Calculated properties

Compound  Space group  System  observed  Method  Average volume per atom [Å³/atom]
ScCl3  R-3  -  volume = 26.11 Å³/atom (293 K, diffraction)  r²SCAN+D3(BJ)  25.7
Mg₂AuIn  Cmmm  -  -  DFT-r2SCAN  19.7
MoCuAl  P4/nmm  -  -  PET-MAD-S 1.6 (machine-learned potential)  14.0
Zn₂HfO₄  Imma  -  -  PBEsol+U  11.7
NaLaYAg  P4mm  -  -  PET-OMat-S (machine-learned potential)  30.4
Sr₂AuCuAs₂  P-6m2  -  -  DFT-HSE06  23.8
La3LuO6  P3m1  -  -  MACE-MPA-0 (machine-learned potential)  15.6
rhombohedral barium bismuth oxide  -  -  volume = 16.52 Å³/atom (diffraction)  DFT-HSE06  16.4
Cd₂ScPd₂  C2/m  -  -  BEEF-vdW  18.9
Mo₂RuNi  I4/mmm  -  -  DFT-r2SCAN  13.7
Sn2Si2CGe3  Amm2  at 6 GPa  -  DFT-r2SCAN  20.1
SrLaAu2P2  P-3m1  -  -  DFT-HSE06  22.8
LiSr₂AgO₄  P4/mmm  -  -  MACE-MPA-0+D3(BJ) (machine-learned potential)  14.1
Ni₂B (dinickel boride)  I4/mcm  at 8 GPa  Ni2B (I4/mcm) at ambient pressure: volume = 8.82 Å³/atom (diffraction)  DFT-HSE06  8.3
Sr3Zn3BiAs2H3  R3  at 5 GPa  -  DFT-r2SCAN  18.2
BaZnIn₃  I4mm  -  -  HISS  27.3
La2Se3S  Imm2  -  -  DFT-r2SCAN  29.2
Ca₂PdPtGa₄Sn₂  Amm2  -  -  WC  21.1
CuAgGeS₂Te  Cm  +1.5% biaxial strain in the (010) plane  -  r²SCANh  23.4
Au₂SnBi₂  P2₁/m  -  -  PET-OMAD-S (machine-learned potential)  25.7
BeZn₂CdSeTe₃  Pm  -  -  AM05+U  26.3
ordered In₀.₅Ga₀.₅S₀.₅Se₀.₅  P3m1  -1.5% biaxial strain in the (0001) plane  -  DFT (LDA)  23.7
Ba4O3  P-43m  -  -  DFT (LDA)  29.6
Na₂MoBr₆  R-3  -3% uniaxial strain along [11-20]  -  rVV10  28.1